Computed values

Calculations on trigonal RaAs2O6 (P-31m) (+2.4% strain applied along the [1-100] axis) with hybrid DFT (HSE06) yield a calculated E_gap of 5.0 eV.
With N12-SX, we obtain for tetragonal PbZnS2 (P4/mmm) (in the PbZnSe2 lattice) a calculated E_gap of 0.0 eV.
Calculations on MgIr2S6 (Cmmm) with DFT (r2SCAN) yield a calculated E_gap of 0.0 eV.
Calculations on rhombohedral BaPdAuGa (R3m) (in the BaPdCuGa lattice) with WC yield a calculated E_gap of 0.0 eV.
Calculations on η-AuSn4 (Ccce) (+2% biaxial strain in the (001) plane) with DFT (r2SCAN) yield a calculated E_gap of 0.0 eV.
As measured, AgNCO (Cmcm) has an optical gap of 4.0 eV (optical). Calculations on orthorhombic AgNCO (Cmcm) with evGW0@r2SCAN yield a calculated E_gap of 3.9 eV.
Calculations on orthorhombic MgTeMoO6 (P2_12_12) (+1% biaxial strain parallel to (001)) with r2SCAN+rVV10 yield a calculated E_gap of 3.3 eV.
In experiments on Cs2NaSmCl6 (Fm-3m), the optical gap is 4.71 eV (nanostructure, UV-vis absorption). Calculations on double perovskite Cs2NaSmCl6 (at p = 4 GPa) with DFT-PBEsol yield a calculated E_gap of 0.0 eV.
With DFT (r2SCAN), we obtain for rhombohedral RhCo2CuAl4 (R-3m) a calculated E_gap of 0.0 eV.
Calculations on tetragonal CdSn4Se5 (I4/m) (at p = 3 GPa) with hybrid DFT (HSE06) yield a calculated E_gap of 0.2 eV.
Calculations on a sheet of BiSb3SeTe5 (+4% uniaxial strain in its plane, at right angles to a shortest lattice vector) with HSE06@PBE yield a calculated E_gap of 0.9 eV.
With r2SCAN+D3(BJ), we obtain for monoclinic C10F8 (P2_1/c) (at p = 0.5 GPa) a calculated E_gap of 3.2 eV.